When t-HfO₂ is calculated with r²SCAN, the computed minimum vertical gap between the valence and conduction bands is 5.34 eV. When HfO2 (monoclinic, P21/c) is measured, the smallest direct gap is 5.61 eV (powder, 300 K, diffuse reflectance).

When V₂P₂O₇ (C2/m, #12) is calculated with r2SCAN+U, the total magnetic moment per atom is 0.00 μB/atom.

When the (0 1 1) face of K₄Te₃S₃ (P1, #1) is calculated with r2SCAN+rVV10, the surface energy is 0.32 J/m^2.

When WMoTe2S2 (Pmn21) is calculated with r2SCAN+rVV10, the calculated density is 7.35 g/cm3, the cohesive energy of the solid is 4.79 eV atom⁻¹ and the density of states at the Fermi level is 0.379 per eV per atom.

When Ga₂SiTe (I-42d, #122) is calculated with r2SCAN+rVV10, the calculated density is 4.81 g/cm3 and the cohesive energy of the solid is 3.53 eV atom⁻¹.

We ran Boltzmann equation in the hybrid HSE06 on ZnO (F-43m, #216) (temperature: 300, grain: 20) and found that its average lattice thermal conductivity at 300 K from the Boltzmann transport equation (HSE06) is 59.90 W/m·K, its lattice thermal conductivity along the least conductive direction at 300 K (BTE, HSE06) is 59.90 W/m·K, its ratio of largest to smallest principal lattice thermal conductivity at 300 K from the phonon Boltzmann equation at the HSE06 level is 1.00, its phonon ⟨Γ/ω⟩ at 300 K (HSE06, BTE) is 0.82 %, its HSE06 BTE fraction of phonon thermal conductivity arising from intermode tunneling at 300 K is 0.66 % and its isotropically averaged κph for 20 nm grains at 300 K at the HSE06 level is 11.9 W/m·K. Experimentally, ZnO (P63mc) has a thermal conductivity of 0.6 W/(cm K).

When Ni₇GeO₁₂ (P1, #1) is calculated with r2SCAN+U, the average volume per atom is 9.2 Å3/atom.

When CsCaWReO₈ (P2/c, #13) is calculated with r²SCAN, the formation enthalpy is -2.42 eV atom⁻¹.

When Fe₇Ga₄Al₂₀ (Pm-3, #200) is calculated with r²SCAN, the shear modulus of elasticity is 75 GPa and the elastic modulus (E) is 189 GPa.

When Re₃CN (P6₃mc, #186) is calculated with r²SCAN, the formation enthalpy is 0.11 eV atom⁻¹.

When Rb₂W₃O₉(TeO₃) (P31c, #159) is calculated with r²SCAN, the calculated density is 6.11 g/cm3, the signed distance to the hull of all other phases (positive above) is -12 meV atom⁻¹ and the cohesive energy of the solid is 5.60 eV atom⁻¹.

We ran LDA on Y3GaC (Pm-3m) and found that its formation enthalpy is -0.52 eV atom⁻¹.

We ran r2SCAN+rVV10 on Cu₂WSe₄ (I-42m, #121) and found that its total magnetic moment per atom is 0.00 μB/atom.

When α-Sb₂O₃ is calculated with r²SCAN, the calculated density is 5.37 g/cm3 and the cohesive energy of the solid is 4.13 eV atom⁻¹. As measured, it has a density of 5.5 g/cm³ (senarmontite, specific gravity of mineral). As measured, Sb2O3 (phase not stated) has a cohesive energy of 4.14 eV per atom (heats of formation).

We ran r²SCAN on SrY₂O₄ (Pnma, #62) and found that its formation enthalpy is -3.63 eV atom⁻¹.

We ran r2SCAN, intrinsic part, bands filled at 300 K on PaH (Fm-3m, #225) and found that its spin Hall conductivity (r2SCAN) is 181 ħ/e S/cm and its collinear spin Hall conductivity from r2SCAN with spins parallel to the spin current is 0 ħ/e S/cm.